a Pourbaix diagram (r2SCAN, with tabulated energies of ions and oxides) gives Pt5Cu4Sb in C2/m a dissolved plus gaseous atom fraction on an O- and H-free basis (pH = 1, E = 0.8 V) of 40 %, a volume of oxygen-bearing solid decomposition products relative to the original volume at 0.8 V and pH 1 of 0.3 and an aqueous decomposition free energy ΔG_pbx at 0.8 V and pH 1 of 0.47 eV atom⁻¹.
a Pourbaix diagram (r2SCAN, with tabulated energies of ions and oxides) gives bismuth palladium selenide (BiPdSe) in P2_13 a dissolved plus gaseous atom fraction on an O- and H-free basis (pH = 1, E = 0.8 V) of 67 %, a volume of oxygen-bearing solid decomposition products relative to the original volume at 0.8 V and pH 1 of 0.4 and an aqueous decomposition free energy ΔG_pbx at 0.8 V and pH 1 of 0.46 eV atom⁻¹.
a Pourbaix diagram (r2SCAN, with tabulated energies of ions and oxides) predicts that PtSbSe in P2_13 has a dissolved plus gaseous atom fraction on an O- and H-free basis (pH = 1, E = 0.8 V) of 33 %, a volume of oxygen-bearing solid decomposition products relative to the original volume at 0.8 V and pH 1 of 0.6 and an aqueous decomposition free energy ΔG_pbx at 0.8 V and pH 1 of 0.56 eV atom⁻¹.
a Pourbaix diagram (r2SCAN, with tabulated energies of ions and oxides) predicts that PtSbTe in P213 has a dissolved plus gaseous atom fraction on an O- and H-free basis (pH = 1, E = 0.8 V) of 33 %, a volume of oxygen-bearing solid decomposition products relative to the original volume at 0.8 V and pH 1 of 0.5 and an aqueous decomposition free energy ΔG_pbx at 0.8 V and pH 1 of 0.81 eV atom⁻¹.